Computed values

Compound; Space group; Case; Theory; Remark; Result; experimental value
yttrium orthotantalate; P-4m2; at p = 4 GPa; PBEsol; -; theoretical band gap 2.3 eV; YTaO4 (phase not stated) at ambient pressure: optical gap 5.0 eV (luminescence excitation spectrum)
CHfSiO6; P1; -; PBE; -; hole mass (harmonic mean over directions) 2.801 m_e; -
lanthanum aluminum carbide (LaAl3C3); P6_3/mmc; at p = 6 GPa; BLYP; -; density of states within about 0.4 eV of the Fermi level 0.173 states/eV per atom; -
wurtzite indium mononitride; -; (0001) plane strained biaxially by -0.75%; PBEsol; -; "lattice constant a 3.512 Å; lattice constant c 5.750 Å; density 6.965 g/cm³; mean distance to the nearest neighbour 2.150 Å; shortest distance from In to its first shell of neighbours 2.150 Å; longest distance from In to its first shell of neighbours 2.162 Å"; unstrained InN (wurtzite, P63mc): a = 3.545, c = 5.703 Å (298 K), density 6.88 g/cm³ (300 K)
potassium lanthanum titanium oxide (KLaTi2O6); I-42m; (001) plane strained biaxially by +1.6%; PBE; -; theoretical band gap 1.8 eV; -
TaV2CN2; P3m1; on the lattice of TaNb2CN2; PBE; -; net moment 0.0 μB/atom; -
D019 Ti3Ga; P63/mmc; +1.5% biaxial strain in the (0001) plane; PET-OMat-S (machine-learned potential); -; volume 17 Å³/atom; unstrained Ti3Ga (P63/mmc): volume 16.54 Å³/atom (diffraction)
tantalum molybdenum telluride (TaMoTe4); -; sheet; PBEsol; -; density of states within about 0.2 eV of the Fermi level 0.728 states/eV per atom; -
rock-salt MgS; Fm-3m; -; AM05; -; volume 18 Å³/atom; volume 17.61 Å³/atom (diffraction)
lead cadmium telluride (Pb5CdTe6); C2/m; uniaxial strain ∥ [100]: -2%; PBEsol; -; "energy relative to the unstrained cell 1.691 meV/atom; uniaxial stress, positive in tension -0.831 GPa"; -
sodium silver iodide (NaAg3I4); P-43m; (001) plane strained biaxially by -0.75%; GFN1-xTB (tight binding); -; volume 37 Å³/atom; -
CoCsSi3O8; C2; -; PBE+U; -; "lattice constant a 9.312 Å; lattice constant b 13.59 Å; lattice constant c 7.346 Å; β of the conventional cell 115.9 °"; -
Li3VO4; Pmn21; at 12 GPa; PBEsol; -; volume 9 Å³/atom; Li3VO4 (Pmn21) at ambient pressure: volume 10.65 Å³/atom (diffraction)
indium(II) sulfide; -; sheet, +1.5% in-plane uniaxial strain perpendicular to the shortest lattice vector; r2SCAN; -; theoretical smallest direct gap 2.062 eV; -
scandium indium nitride (Sc3InN4); C2/m; -; HSEsol; -; theoretical smallest direct gap 2.385 eV; -
Pt3CoGeSi3; Pm; (010) plane strained biaxially by +2%; PBE; -; volume 15 Å³/atom; -
In3Al2GaSe4Te2; -; sheet, +1.5% uniaxial strain along a shortest lattice vector; PBEsol; -; mean electron mass 0.21 m_e; -
hafnium(IV) sulfide; -; sheet, ε_biax = +1.5% in plane; PBEsol; -; "mean distance to the nearest neighbour 2.544 Å; height between the outermost atoms 2.850 Å; shortest distance from Hf to its first shell of neighbours 2.544 Å; longest distance from Hf to its first shell of neighbours 2.544 Å"; -
GeSiO4; Ima2; at p = 6 GPa; PET-OMat-S (machine-learned potential); -; volume 15 Å³/atom; -
CsNS; Amm2; -; LDA; -; energy of formation -0.1 eV/atom; -
ZrGeSi4N8; Pm; (001) plane strained biaxially by -1.2%; PBE; -; mean electron mass 0.82 m_e; -
indium gallium antimonide (InGaSb2); P3m1; -; PBEsol; without LO-TO splitting; top optical phonon 203 cm-1; -
potassium copper chromium sulfide (K4CuCrS4); I222; -; PBEsol; -; energy of formation -0.9 eV/atom; -
elemental ruthenium; Im-3m; -; PBEsol; -; volume 14 Å³/atom; Ru (P63/mmc): volume 13.57 Å³/atom (diffraction)
SnGeSeTe; Pm; applied [100]–[010] shear of +5.4%; GLLB-SC; -; hole mass (harmonic mean over directions) 0.496 m_e; -
GaB5N3P3; Amm2; -; PBEsol+D3; -; mean electron mass 0.17 m_e; -
intermetallic CoPtCu; P3m1; biaxially strained by +1.6% in the (0001) plane, cell otherwise fixed; PBE; -; theoretical band gap 0.0 eV; -
TiHf2NbC4; C2/m; -1.6% biaxial strain in the (100) plane; r2SCAN; -; "density of states within about 0.2 eV of the Fermi level 0.202 states/eV per atom; energy relative to the unstrained cell 11.29 meV/atom; mean in-plane stress, positive in tension -10.03 GPa"; -
chalcopyrite magnesium silicon nitride; -; at p = 7.5 GPa; PBE; -; static permittivity 9; MgSiN2 (Pna21) at ambient pressure: static permittivity 10 (powder)
MoWGeSi3; P4mm; (001) plane strained biaxially by +1.2%; PBE; -; volume 14 Å³/atom; -
GeSc2S2Te2; Imm2; -; PBE; -; "density 4.135 g/cm³; mean distance to the nearest neighbour 2.562 Å; lattice constant a 5.371 Å; lattice constant b 5.696 Å; lattice constant c 12.65 Å; mean distance from the Sc site to its first shell of neighbours 2.785 Å"; -
bismuth yttrium aluminum oxide (BiYAl2O6); I-42m; at p = 4 GPa; PBEsol; -; theoretical band gap 2.7 eV; -